compound, space group, case, functional, remark, result, lab value
KNaB2O4, C2, -, DFT (r2SCAN), -, static εr 7.7, -
ScTeCl, Cccm, -, r2SCAN+rVV10, without LO-TO splitting, highest-frequency Γ mode without LO–TO splitting 310 cm⁻¹, -
Cd(NH3)2Br2, Cmm2, -, HSE06+D3, -, E_f -0.62 eV per atom, "Cd(NH3)2Br2 (phase not stated): formation enthalpy = -131.5 kcal/mol, or -0.5184 eV/atom (298 K)"
BiGaSe3, C2/m, -, DFT (r2SCAN), -, high-frequency dielectric constant 11.22, -
Mg2SiZn3, P6_3/mmc, -, DFT (r2SCAN), -, magnetic moment 0.00 μB per atom, -
BeGa2SiSr2, P-6m2, -, DFT (r2SCAN), -, "lowest principal resistivity ρ_min at 300 K (phonon scattering only) 29.61 μΩ·cm; resistivity anisotropy ρ_max/ρ_min 2.71; Ziman resistivity ρe-ph at T = 77 K (r²SCAN) 6.56 μΩ·cm; temperature coefficient of the phonon-limited resistivity at 300 K in r2SCAN 0.361 % per K; electron transport lifetime τtr at 300 K (Drude model, r2SCAN) 13.9 fs; intraband plasma energy at the r2SCAN level 3.06 eV", -
PdSmSn, Pnma, -, DFT (r2SCAN), -, volumetric mass density 9.09 g/cc; decomposition energy (negative if stable) -89 meV per atom; D(EF) 0.54 per eV per atom, -
LiMo2H3, P-3m1, -, DFT (r2SCAN), -, magnetic moment 0.00 μB per atom, -
mercury(II) metavanadate, C2/m, -, r2SCAN+D4, -, E_f -2.09 eV per atom, -
BrGeI, Pmmn, -, r2SCAN+D4, -, atomic volume 34.2 Å³/atom, -
Zr(SCN)2S, P-1, -, r2SCAN+rVV10, -, E_f -0.39 eV per atom, -
H2LiPt, R-3m, -, DFT (PBEsol), -, volumetric mass density 10.08 g/cc; D(EF) 0.13 per eV per atom, -
NiSnTm, Pnma, -, DFT (r2SCAN), -, mean linear thermal expansion coefficient at 300 K within the full quasi-harmonic approximation (r2SCAN) 13.0 ppm/°C; fraction of the positive contribution to thermal expansion canceled by modes with negative Grüneisen parameters at 300 K (r2SCAN) 0.0 %, -
bismuth selenoiodide, Pnma, -, r2SCAN+rVV10, -, static εr 33.1, -
HgPtS2, C2/m, -, r2SCAN+rVV10, -, volumetric mass density 8.93 g/cc; decomposition energy (negative if stable) 54 meV per atom; cohesion energy 3.59 eV per atom, -
Br3FNaSb, P-1, -, DD-r2SCANH with spin-orbit coupling, -, "DD-r²SCANH direct–fundamental gap difference Eg,dir − Eg 0.06 eV", -
LiTh5Y2, R-3m, -, "the learned potential PET-MAD, at its own relaxed structure and not DFT's", -, "equilibrium volume predicted by a machine-learned interatomic potential 30.45 Å³/atom; E_f (MLIP energies, MLIP-relaxed geometries) 0.046 eV per atom; energy relative to competing phases from a machine-learning potential at its own optimized geometries 51 meV per atom", -
P2RbRh2, P4/mmm, -, r2SCAN+rVV10, -, magnetic moment 0.00 μB per atom, -
NbO6TlW, Imma, -, hybrid DFT (HSE06), -, calculated minimum direct band gap 4.30 eV, -
BaCd2Sb2, P-3m1, temperature: 600, "PET-MAD, anharmonic (SCPH), on a structure that the potential relaxed and DFT didn't", -, "minimum static SCPH frequency in the supercell at 600 K with a machine-learning interatomic potential 15 cm⁻¹; static ω of the softest cell-doubling phonon (T = 600 K, SCPH, ML potential) 22 cm⁻¹; static frequency of the lowest Γ-point optical phonon at 600 K from SCPH with a machine-learned potential 42 cm⁻¹; SCPH anharmonicity score at 600 K computed with a machine-learned interatomic potential 0.39; V(600 K) from SCPH with an ML potential 33.65 Å³/atom; vibrational free energy at 600 K from SCPH with a machine-learned potential -249.5 meV per atom", -
pyrargyrite (silver thioantimonite), R3c, -, DFT (r2SCAN), -, atomic volume 22.8 Å³/atom, volume = 21.94 Å³/atom (diffraction)
Y2RuIn, P4/mmm, -, DFT (PBE), -, E_f -0.46 eV per atom, -
titanium arsenide, Fm-3m, -, PBEsol with the coupling to phonons, -, Sommerfeld coefficient 6.18 mJ/(mol K²), -
LaOs, P6_3/mmc, -, DFT (PBEsol), -, Allen–Dynes logarithmic average frequency 10.1 meV; defect-free London length λL 45 nm; ξ_clean 3635 nm; electron–phonon coupling constant times mean square phonon energy 53 meV², -
CCsNb2Se2, P4/mmm, -, r2SCAN+rVV10, -, highest ⁹³Nb NQR frequency 32.58 MHz, -
InIrLiV, F-43m, -, DFT (r2SCAN), -, magnetic moment 0.00 μB per atom, -
In2(CN2)3, C2/m, -, hybrid DFT (HSE06), -, atomic volume 14.1 Å³/atom, -
Ti2CH2, P-3m1, -, r2SCAN+rVV10, -, E_f -0.86 eV per atom, -
FO2RbSe, P2_12_12_1, -, DFT (r2SCAN), -, E_f -1.64 eV per atom, -
LiCaBi2I, P4/nmm, -, r2SCAN+rVV10, -, "width of the photon-energy interval showing hyperbolic behaviour 1.22 eV; chroma C* 18; CIE L* 81; redness (a*) 1; CIELAB yellow-blue coordinate b* 18; minimum principal-axis plasma energy ħω_p,min 0.42 eV", -
As2YZr, R-3m, -, DFT (PBEsol), -, Allen–Dynes logarithmic average frequency 16.8 meV; defect-free London length λL 50 nm; ξ_clean 1535 nm; electron–phonon coupling constant times mean square phonon energy 153 meV², -
KPSn, P6_3mc, -, r2SCAN+rVV10, -, atomic volume 29.0 Å³/atom, -